Experiment gives ZnY (Pm-3m) a C11 of 99.7 GPa (single crystal, single-crystal measurement) and a C12 of 46.5 GPa (single crystal, single-crystal measurement). We ran DFT-PBEsol on B2 ZnY in Pm-3m and found that its electronic DOS in a window of about ±0.2 eV centered on the Fermi energy is 1.155 states/eV per atom, its mean magnitude of the group velocity on the Fermi surface is 2.881 10⁵ m/s, its G_Hill is 35.23 GPa, its Hill-averaged Young's modulus is 89.90 GPa, its elastic stiffness coefficient c11 is 97.03 GPa and its elastic stiffness coefficient c12 is 51.75 GPa.